evGW0@r2SCAN predicts that monoclinic ordered Sn1.5Si1.5N4 (#5) (+0.5% uniaxial strain parallel to [001]) has a calculated E_g (direct) of 3.123 eV. DFT-PBEsol predicts that ScIrCoGe (F-43m) (at 5 GPa) has a magnetic moment of 0.3 μB per atom. DFT-PBEsol predicts that trigonal MnFe2Co4Pt2 (#156) ((0001) biaxial strain, ε_∥ = +2%, ε_⊥ = 0) has an average distance from each atom to its closest neighbor of 2.489 Å, a shortest Fe–X distance (X in the first shell) of 2.422 Å and a longest Fe bond length in the first coordination shell of 2.669 Å. DFT (r2SCAN) predicts that ZrTiIr6 (Fm-3m) (-1.6% uniaxial strain along [001]) has a V/N of 15 A^3/atom. DFT-PBEsol predicts that Ta3V2CN4 (P3m1) has a V/N of 10 A^3/atom. M06-HF predicts that trigonal In6P3AsSb2 (#156) ([0001] axis strained by +2%, remaining dimensions unchanged) has a calculated E_g (direct) of 4.037 eV. PBEsol+D3(BJ) gives trigonal MgBe2Zn3Te6 (#156) a directionally averaged hole effective mass (harmonic mean) of 0.303 mₑ. SG4 predicts that trigonal Mg3Hg3Se5Te (#156) (constrained to the Cd3Hg3Se5Te lattice) has a G_VRH of 13.99 GPa, an isotropic Young's modulus in the Voigt–Reuss–Hill (VRH) scheme of 37.51 GPa, an elastic stiffness constant C11 of 63.30 GPa, an elastic stiffness constant C12 of 31.14 GPa, an elastic stiffness constant C13 of 25.10 GPa and an elastic stiffness constant C33 of 64.07 GPa. PBEsol+U+D4 predicts that tetragonal ordered ZnTe0.5Se0.5 (#115) has a directionally averaged hole effective mass (harmonic mean) of 0.211 mₑ. DFT-PBEsol gives trigonal manganese(II) perrhenate (#164) ((0001) in-plane biaxial strain of +0.5%) (remark: not the ground state) a calculated energy band gap of 1.5 eV. DFT-PBEsol predicts that orthorhombic LaAuCu2 (#38) has a V/N of 19 A^3/atom. DFT (LDA) gives monoclinic Mg2AgGaSeO3 (#8) a directionally averaged hole effective mass (harmonic mean) of 1.903 mₑ. DFT (LDA) gives trigonal Sb4TeSe3I4 (#156) a V/N of 32 A^3/atom. r2SCAN+rVV10 predicts that rock-salt GaN (Fm-3m) has a V/N of 9 A^3/atom. Measurements on GaN (P63mc) find a volume of 11.52 Å³/atom (diffraction). DFT-PBEsol predicts that Pd2AgSn (Pmmm) has an E_f of -0.3 eV/atom. mBEEF gives tetragonal Zr4CuNi (#97) an E_f of -0.2 eV/atom. PET-OMAD-S (machine-learned potential) gives Pb3ZrTiSnO9 (Cm) (-1.5% biaxial strain in the (010) plane) an E(ε) − E(0) of 3.912 meV atom⁻¹ and a mean in-plane stress σ_∥ (positive = tensile) of -3.186 GPa. DFT (r2SCAN) predicts that cubic TiIr2Ga (#225) has a D_calc of 14.42 g/cm³, an average distance from each atom to its closest neighbor of 2.658 Å, a lattice parameter along the a axis of 6.137 Å and a mean bond length between the Ir site and its 8 nearest neighbours of 2.658 Å. hybrid DFT (HSE06) predicts that monoclinic ferrous pyrophosphate (#14) has a calculated energy band gap of 3.6 eV. DFT-PBEsol predicts that Co7Fe (Imm2) has an E_f of 0.0 eV/atom. MACE-MPA-0 (machine-learned potential) gives tetragonal V7Ni (#139) an incompressibility of 197 GPa. hybrid DFT (HSE06) gives tetragonal CsRb2RhO4 (#119) (-1% uniaxial strain parallel to [001]) a highest spin moment of any atom of 0.922 Bohr magnetons, an E(ε) − E(0) of 0.288 meV atom⁻¹ and a uniaxial normal stress (compression negative) of -0.303 GPa. hybrid DFT (HSE06) gives hexagonal dihafnium sulfide (#194) ([1-100] axis strained by -2.4%, remaining dimensions unchanged) (remark: doubtful) a density of states within about 0.2 eV of the Fermi energy of 0.349 states/eV per atom. DFT (LDA) gives tetragonal Ti5IrGa2 (#139) a density of states within about 0.2 eV of the Fermi energy of 0.702 states/eV per atom.